DFT results

Task: estimate the HSE06 result for palladinite (palladium oxide).
Answer: formation energy -0.55 eV per atom
When it is measured, the formation enthalpy is -116 kJ/mol (298 K, Kubaschewski thermochemical tables).

Q: What does r²SCAN give for V₃BC₂ in P-3m1?
A: The average volume per atom is 9.1 Å3/atom.

Q: What does DD-r2SCANH with spin-orbit coupling give for NaGeIO6 in P312?
A: The bandgap difference (lowest direct − fundamental, DD-r2SCANH) is 0.21 eV.

Task: estimate the derived from G0W0@r2SCAN (with r2SCAN's spin-orbit coupling added) result for MgIn₂SnP₄ in I-42m.
Answer: calculated absolute deviation of the G0W0 bandgap with spin-orbit coupling from 1.7 eV 0.18 eV

Task: estimate the r2SCAN+rVV10 result for K3BP2 in C2/c.
Answer: average volume per atom 28.3 Å3/atom
Experimentally, it has a volume of 29.20 Å³/atom (diffraction).

Task: estimate the r²SCAN result for sodium tetrafluoroborate (NaBF₄) in Pnma.
Answer: ion-clamped dielectric constant 1.78, minimum optical vibrational frequency -35 cm^-1 and highest zone-centre vibrational frequency including the LO shift 1190 cm^-1

Task: estimate the r²SCAN result for ZnTe in F-43m.
Answer: ion-clamped dielectric constant 7.83
Experimentally, ZnTe (F-43m) has an electronic permittivity of 7.28 (300 K).

Q: What does r2SCAN+D4 give for Cd₂O(SO₄) in C2/m?
A: The net magnetization is 0.00 Bohr magnetons per atom.